At the DFT-PBEsol level, the Nb₆Mo₅Cu(001) surface (Immm, #71) (6.7 Å film) shows a surface energy of 2.97 J/m².
According to HSE06+D3, a two-dimensional (2D) nanosheet of GeSSe (P2₁/c, #14) (2 layers) has a cleavage energy of 0.18 J/m².
According to DFT-PBEsol, monoclinic WO₃ (P2₁/c, #14) has a lattice constant a of 7.634 Å, a lattice constant b of 7.511 Å, a lattice constant c of 10.78 Å and a β of the conventional cell of 134.8 °. When WO3 (P21/c) is measured, a = 7.297, b = 7.528, c = 7.68 Å (monoclinic, powder, P21/n setting, XRD Rietveld refinement, on the paper's own axes).
According to PET-OMat-S (machine-learned potential), TaPd₃ (P6₃/mmc, #194) has a bulk modulus of 210 GPa.
At the PET-MAD-S 1.6 (machine-learned potential) level, a neutral vacancy on the niobium sublattice in Ta₂NbSb (P4₂/mmc, #131) (32-atom cell, from the pure elements) shows a formation energy of 2.56 eV.
According to HSEsol, the MgCd₂STe₂(112̄0) surface (P3m1, #156) (4.4 Å film) has an ionization energy of 6.38 eV.
At the DFT (r2SCAN) level, Mn3Rh2Se8 (C2/m) (remark: not the ground state) shows a formation energy of -0.62 eV per atom.
At the r2SCAN+rVV10 level, the (010) surface of PtNiZn3 (C2/c) (13.6 Å film) shows a work function of 3.85 eV.
At the hybrid DFT (HSE06) level, the Si₂CSn(100) surface (Fmm2, #42) (5.5 Å film) shows an electron affinity of 4.32 eV.
At the DFT (r2SCAN) level, Cu₃VSe₂S₂ (Cmm2, #35) shows a density of 4.680 g/cm³, a mean distance to the nearest neighbour of 2.267 Å, a lattice constant a of 7.618 Å, a lattice constant b of 7.888 Å, a lattice constant c of 5.476 Å and a mean distance from Se to its 4 nearest neighbours of 2.395 Å.
According to WC, a neutral vacancy on the lithium sublattice (site 3 of 5) in Li₈TeSe₃O₁₆ (P2, #3) (28-atom cell) (remark: doubtful: the cell, or its vacuum, may be too small for this result) has a largest spin moment on one atom of 0.301 μB.
According to PET-OMat-S+D3(BJ) (machine-learned potential), zirconium at the zinc position in ZnCN₂ (C2, #5) (1 in 8) has a substitution energy of -0.63 eV.
According to r2SCAN+D3(BJ), Al substituting for Hg in Ag2HgSiSe2Te2 (C2) (1 in 4) has a theoretical gap between filled and empty levels of 0.000 eV.
At the hybrid DFT (HSE06) level, the (100) surface of Y4Sc3 (I4/mmm) (8.5 Å film) shows a density of states within about 0.2 eV of the Fermi level of 1.085 states/eV per atom.
According to HSE03, Sc₃Hf₄Zr₄ (Immm, #71) has a density of states within about 0.4 eV of the Fermi level of 1.117 states/eV per atom.
According to hybrid DFT (HSE06), ScAg₂In₄ (P4/mmm, #123) has a density of states within about 0.4 eV of the Fermi level of 0.309 states/eV per atom.